GeIrSe (No. 4) by r²SCAN+rVV10 => net spin moment 0.0 Bohr magnetons per atom
Y4SnN3 (yttrium tin nitride) (No. 194) by r²SCAN+rVV10 => shear modulus G 88 GPa, tensile modulus 214 GPa
In2MoO6 (indium molybdenum oxide) (No. 150), (11-21)-oriented surface by r²SCAN+rVV10 => E_surf 1.1 J/m^2
MgGaAlS4 (magnesium gallium aluminum sulfide) (No. 82) by TASK => computed min. direct gap minus Eg (TASK mGGA) 0.20 eV
KSbTe2(10-14) (No. 166) by DFT (r2SCAN) => ionisation energy 4.5 eV
Ti2FeRu3Rh2B2 (No. 55) by DFT (r2SCAN) => largest atomic magnetic moment 3.31 μB, net magnetization 0.00 T, abs(P(EF)) 0.00 %, lowest energy among non-FM spin configurations, referenced to FM -13 meV per magnetic atom [measured: Ti2FeRu3Rh2B2 (P4/mbm): saturation moment per atom 0.17 μB (5 K, at 7 T)]
HgAs2 (C2/m) by r²SCAN+D4 => weighted surface energy γ̄ (Wulff shape) 0.39 J/m^2, Wulff area fraction of the main facet family 51 %, equilibrium crystal shape (ECS) flatness 2.03, equilibrium crystal shape (ECS) elongation 1.26, sphericity Ψ of the equilibrium particle shape 0.77, E_form (5 nm NP) 0.099 eV per atom
MnZn (Fd-3m) by DFT (r2SCAN) => net spin moment 0.0 Bohr magnetons per atom
Lu12TaSb3O28 (C2/m) by r²SCANh => average volume per atom 13 Å3/atom
As16S17 (No. 1) by hybrid DFT (HSE06) => computed VBM–CBM gap 3.0 eV
NaCa2Si3O8(OH) (No. 2) by DFT (r2SCAN) => average volume per atom 12 Å3/atom [measured: volume 12.00 Å³/atom (diffraction)]
Sc-Pt-Sn compound Sc2PtSn (No. 11) by r²SCAN+rVV10 => bulk modulus 106 GPa